* Mn (space group R3c): r²SCAN largest spin moment within a sphere 3.60 μB, mean spin splitting in the top 1 eV of filled states 0.040 eV, mean spin splitting in the bottom 1 eV of empty states 0.033 eV, largest spin polarisation of a current 0.0 %, best other order less best altermagnet 2.8 meV per magnetic atom [lab value: Mn (I-43m): ordered moment = 1.7 μB (for Mn)]
* C10H14Cl2CoN2O2 (space group P-1): r2SCAN+rVV10 largest spin moment within a sphere 2.57 μB
* V2PtGa (space group P4/mmm): r²SCAN largest spin moment within a sphere 1.49 μB, mean spin splitting in the top 1 eV of filled states 0.189 eV, mean spin splitting in the bottom 1 eV of empty states 0.23 eV, largest spin polarisation of a current 6 %, best other order less best altermagnet 3.8 meV per magnetic atom
* Ca5Y (space group P4/mmm): r²SCAN largest spin moment within a sphere 0.55 μB
* Ni3OF5 (space group Pmn21): r2SCAN+U largest spin moment within a sphere 1.79 μB, best other order less best altermagnet -3.7 meV per magnetic atom
* B2 MgSc: r²SCAN largest spin moment within a sphere 0.19 μB
* TiV2Pt (space group P42/mmc): r²SCAN largest spin moment within a sphere 0.80 μB
* CuMn2Cl6 (space group C2/m): r2SCAN+U+rVV10 largest spin moment within a sphere 4.40 μB
* VPdAu (space group I4mm): r²SCAN largest spin moment within a sphere 1.79 μB
* Chinese purple (BaCuO6Si2) (space group I41/acd): r2SCAN+U largest spin moment within a sphere 0.70 μB, mean spin splitting in the top 1 eV of filled states 0.009 eV, mean spin splitting in the bottom 1 eV of empty states 0.00 eV, best other order less best altermagnet 0.0 meV per magnetic atom
* F5FeMg (space group P21/c): r2SCAN+U largest spin moment within a sphere 4.03 μB, best other order less best altermagnet -0.6 meV per magnetic atom
* CoGeNi2 (space group P4/mmm): r²SCAN largest spin moment within a sphere 1.63 μB